DFT results

1. orthorhombic TaSi₂ in No. 70: PET-OMAD-S (machine-learned potential) volume 14.3 Å³ per atom [experimental value: TaSi2 (P6422): volume 14.47 Å³/atom (diffraction)]
2. rhombohedral In₂GaAlO₆ in No. 146: MACE-MPA-0 (machine-learned potential) volume 11.0 Å³ per atom
3. hexagonal SiC in No. 187: PET-OMat-S (machine-learned potential) volume 11.1 Å³ per atom [experimental value: SiC (R3m): volume 10.34 Å³/atom (diffraction)]
4. tetragonal ordered NaBr₀.₅Cl₀.₅ in No. 123: GGA-PBEsol volume 24.0 Å³ per atom